Zr2AlC MAX phase [P63/mmc], -1% biaxial strain in the (0001) plane
functional: LDA
mean density of states in a window of roughly ±0.2 eV centred on EF: 0.347 states/eV per atom

MoN (molybdenum mononitride) [P63/mmc]
functional: PBE
lattice constant a: 2.861 Å
c-axis length: 11.40 Å
ρ_calc: 9.033 g/cm3
mean nearest-neighbour (NN) spacing: 2.167 Å
minimum distance from Mo to any other atom: 2.151 Å
measured: MoN (hexagonal): density 9.18 g/cm³ (theoretical density)

calcium manganese oxide Ca4Mn9O17 [C2]
functional: PBE+U
lattice constant a: 10.70 Å
b: 6.143 Å
c-axis length: 11.42 Å
interaxial angle β in the conventional cell: 98.80 degrees

TiMoS2Se2 [P3m1], +1.5% biaxial strain in the (0001) plane
functional: GFN1-xTB (tight binding)
remark: doubtful: it relaxed to a cell whose proportions differ from the given one's by over 8%
V/N: 19.2 Å³/atom

ordered W0.5Mo0.5 [R-3m]
functional: r²SCAN
V/N: 16.3 Å³/atom

ordered Cd0.5Zn0.5S0.5Se0.5 [R3m]
functional: GLLB-SC
directional harmonic mean hole mass ⟨1/mh*⟩⁻¹: 0.322 m_e

Ga3P2As [P3m1], +1.8% shear strain between [1-100] and [0001]
functional: GFN1-xTB (tight binding)
E_strain: 0.719 meV atom⁻¹
shearing stress: 0.565 GPa

GeSnO4 [P63mc]
functional: r²SCAN
V/N: 24.6 Å³/atom

Th2N2Te [I4/mmm]
functional: PBEsol
theoretical electronic band gap: 1.51 eV

cubic CsSnBr3 [Pm-3m], +2% uniaxial strain along [110], other dimensions held
functional: WC
electron band mass: 0.14 m_e

sodium scandium iron oxide NaScFe2O4 [P4/mmm]
functional: r²SCAN
magnetization M: 0.87 Bohr magnetons per atom

LiCrO2 [C2/m]
functional: PBE
directional harmonic mean hole mass ⟨1/mh*⟩⁻¹: 2.393 m_e
maximum local spin moment: 2.675 μ_B
measured: LiCrO2 (R-3m): ordered moment 2.68 μB (for Cr, neutron diffraction)

zirconium tungsten oxide ZrWO5 [Pm]
functional: r²SCAN
mean distance d_avg of the 6 nearest atoms from the Zr site: 2.142 Å

Ta2WMoP4 [Pmm2]
functional: PBEsol
mean density of states in a window of roughly ±0.2 eV centred on EF: 0.429 states/eV per atom

strontium vanadium tin sulfide Sr2VSnS6 [P-3m1], at 3 GPa
functional: PBE
magnetization M: 0.10 Bohr magnetons per atom

WMoSe4, sheet, +2% biaxial strain in its plane
functional: r²SCAN
remark: doubtful
directional harmonic mean hole mass ⟨1/mh*⟩⁻¹: 2.289 m_e

intermetallic Pt3NiAl4 [R3]
functional: PBEsol
V/N: 14.0 Å³/atom

intermetallic CoNiAl2 [Fm-3m]
functional: r²SCAN
bulk elastic modulus: 173 GPa

TiCu [P4/mmm]
functional: LDA
magnetization M: 0.21 Bohr magnetons per atom

Sn (tin) [Pm-3m]
functional: WC
remark: doubtful
mean magnitude of the group velocity on the Fermi surface: 13.30 10⁵ m/s

CaLa2Te4 [I-42d]
functional: PET-MAD-S 1.6 (machine-learned potential)
V/N: 32.7 Å³/atom

intermetallic MnFePtNi [Pmmm], -3% uniaxial strain along [100]
functional: LDA
mean density of states in a window of roughly ±0.2 eV centred on EF: 1.228 states/eV per atom
spin polarization ratio near the Fermi energy: -32.10 %
maximum local spin moment: 3.096 μ_B

orthorhombic perovskite calcium manganite
functional: HSE06
remark: not the ground state
maximum local spin moment: 2.915 μ_B
measured: ordered moment 2.7 μB (perovskite, for Mn, 97% of Mn as Mn4+)

ordered Sr0.5Ca0.5TaO3 [Amm2]
functional: SevenNet-0 (machine-learned potential)
remark: without LO-TO splitting
highest-frequency Γ mode without LO–TO splitting: 448 1/cm

HfSSe [P3m1]
functional: HSE06
theoretical electronic band gap: 1.25 eV

α-tungsten trioxide [P4/ncc]
functional: r²SCAN
energy difference ΔE with respect to the P-421m phase: 1.28 meV atom⁻¹

ordered Cd0.5Zn0.5S [P3m1], P3m1 order with 12% unlike pairs
functional: SevenNet-0 (machine-learned potential)
V/N: 23.1 Å³/atom

mawbyite (H2PbFe2As2O10), spins alternating (110) planes
functional: PBE
maximum local spin moment: 3.600 μ_B
total energy with respect to the ferromagnetically initialised solution: -141.0 meV per Fe atom

ordered Mg0.4Cd0.2Zn0.4O [R3m]
functional: PBE
V/N: 13.1 Å³/atom

zinc indium gallium oxide Zn4InGaO7 [P63/mmc], +2.4% biaxial strain in the (0001) plane
functional: PET-OMat-S (machine-learned potential)
E_strain: 9.945 meV atom⁻¹
average of the two in-plane principal stresses (tension taken as positive): 5.161 GPa

PbSnO2, sheet, +1.6% biaxial strain in its plane
functional: WC
remark: doubtful
electron band mass: 0.78 m_e

cobalt chromium oxide CoCr2O5 [P21]
functional: r²SCAN
magnetization M: 0.00 Bohr magnetons per atom